Simulation summary

| Formula | Space group | Case | Functional | Remark | Theoretical E_g [eV] | measured |
|---|---|---|---|---|---|---|
| half-Heusler TiCoAs | F-43m | - | GW (G0W0@PBE) | - | 1.67 | - |
| SrScCuS3 | #63 | - | GGA-PBE | - | 0.94 | band gap 2.24 eV (powder, diffuse reflectance) |
| KNa2AsO4 | #121 | fixed KAg2AsO4 cell | HSE | - | 5.37 | - |
| MgCl2 | #58 | - | GW (G0W0@PBE) | - | 7.61 | MgCl2 (R-3m): band gap 9.2 eV |
| ordered Ba0.5Ca0.5TiO3 | #123 | +2% uniaxial strain parallel to [001] | r2SCANh | - | 3.01 | - |
| Cd2ZnF6 | #71 | - | HSE06@PBE | - | 5.20 | - |
| GeBi3SbS7 | #156 | - | LDA | - | 0.16 | - |
| Zn2PbO4 | #227 | - | GGA-PBE | - | 0.00 | - |
| ordered LaGa0.5Al0.5O3 | #148 | - | HSE | - | 5.95 | - |
| PbTiO4 | #65 | - | LDA | doubtful | 0.85 | - |
| Zr3Si3N8 | #174 | - | r²SCAN | - | 2.52 | - |
| K2Zn3N2Te | #191 | - | HSE | - | 1.80 | - |
| tetragonal SiS2 | - | (001)-plane biaxial strain: -0.8% | HSE06@PBE | - | 4.26 | - |
| Ti4CdAlC2 | #187 | (10-10)-plane biaxial strain: -1.6% | AM05 | - | 0.00 | - |
| CdMg2O3 | #156 | - | r²SCAN | - | 1.45 | - |
| cubic InP | #216 | +2.4% strain along the [001] axis, no transverse cell relaxation | PBE0 | - | 1.81 | unstrained InP (zincblende, F-43m): band gap 1.34 eV (300 K, direct) |
| Fe3Sn | #194 | FM spin arrangement | WC | - | 0.00 | - |
| BiSbSeTe2 | - | sheet, +2% biaxial strain in its plane | HSE | - | 0.97 | - |
| ordered In0.5Ga0.5P | #156 | (0001)-plane biaxial strain: -1.5% | LDA | - | 0.66 | In0.5Ga0.5P (phase not stated): band gap 1.83 eV (p-type layer in tandem cell) |
| wurtzite AlN | - | - | HSE06+D4 | - | 5.38 | band gap 6.2 eV (wurtzite, 300 K, direct) |
| Li4CuCoO4 | #10 | - | GGA-PBE | - | 0.00 | - |
| HfWO4 | I-4m2 | - | GGA-PBEsol | - | 0.00 | - |
| MoSTe | R3m | - | GW (G0W0@PBEsol) | - | 0.64 | - |
| RuRh2Al3 | #65 | - | WC | - | 0.00 | - |